We ran vdW-DF3-opt1 on GeS [Cmc21] and found that its calculated electronic band gap is 0.76 eV. In the lab, GeS (phase not stated) shows a band gap of 1.65 eV (indirect, bulk).
When Te [P3121] (+4.5% shear strain between [0001] and [1-100]) is calculated with LDA, the calculated electronic band gap is 0.26 eV. In experiments on unstrained Te (P3121), the band gap is 0.33 eV (0 K, direct).
When InAl4As2Sb3 [Cm] is calculated with HSE, the calculated electronic band gap is 1.47 eV.
We ran r²SCAN-L on GeSe2 [R-3m] and found that its calculated electronic band gap is 0.00 eV. Experiment gives GeSe2 (amorphous) an optical gap of 2.18 eV (298 K, Tauc gap).
When ZnTe (under uniaxial strain of +1.2% in the [001] direction) is calculated with DD-RSH-CAM, the calculated electronic band gap is 2.37 eV. Experiment gives unstrained ZnTe (sphalerite, F-43m) a band gap of 2.2 eV.
We ran HSE on Mn3HgTe4 [P1] (+1.5% uniaxial strain along [010]) and found that its calculated electronic band gap is 1.90 eV.
We ran HSE on MnCo3Ga2 [P2/m] (remark: doubtful: it relaxed to a cell whose proportions differ from the given one's by over 8%) and found that its calculated electronic band gap is 0.00 eV.
When MgBeGe2As4 [I-4] is calculated with HSE, the calculated electronic band gap is 1.25 eV.
We ran LDA on MgZn3Se4 [Amm2] and found that its calculated electronic band gap is 1.45 eV.
We ran LDA on chalcopyrite CuAlSe2 and found that its calculated electronic band gap is 0.98 eV. Experimentally, CuAlSe2 (I-42d) has a band gap of 2.67 eV (chalcopyrite, 298 K).
We ran HSE on Ba2LaNbO6 [R-3] and found that its calculated electronic band gap is 4.68 eV.
We ran HSE on YLuO2H2 [P-4m2] and found that its calculated electronic band gap is 4.87 eV.
When Zn2GaAl2 [I4/mmm] is calculated with HSE, the calculated electronic band gap is 0.00 eV.
We ran HSEsol on RuPtAl2 [P4/mmm] and found that its calculated electronic band gap is 0.00 eV.
When Cu2ZnSiS4 [Pmn21] (at 5 GPa) is calculated with r²SCAN+D3(BJ)-ATM, the calculated electronic band gap is 2.04 eV. In the lab, Cu2ZnSiS4 (orthorhombic, wurtzite-derived, Pmn21) at ambient pressure shows a band gap of 3.04 eV.
We ran GGA-PBEsol on NaSr2AcTe4 [P2/m] and found that its calculated electronic band gap is 1.06 eV.
We ran HSE on Cu2CdSiS2Te2 [C2] and found that its calculated electronic band gap is 1.66 eV.
We ran HSE12s on CaMg [Pm-3m] (on the lattice of CaZn) and found that its calculated electronic band gap is 0.00 eV.
When LiAgAl2 [P4/mmm] (same cell size and shape as PdAgAl2) is calculated with HSEsol, the calculated electronic band gap is 0.00 eV.
We ran LC-ωPBE on Ba2CaSe3 [P-3m1] (on the lattice of Ba2CaTe3) and found that its calculated electronic band gap is 7.67 eV.
When Co2Ni3Ag [P4/mmm] ((001) plane strained biaxially by +1.5%) is calculated with GGA-PBEsol, the calculated electronic band gap is 0.00 eV.
We ran WC on Ba2CaWO6 [I4/m] and found that its calculated electronic band gap is 2.89 eV. As measured, it has an optical gap of 3.6 eV (at room temperature, from the onset of optical absorption).
When YScAlN3 [P3m1] (+2.4% uniaxial strain along [1-100]) is calculated with LDA, the calculated electronic band gap is 0.22 eV.
We ran LDA (VWN) on Zr2PtNiGe2 [R3m] and found that its calculated electronic band gap is 0.86 eV.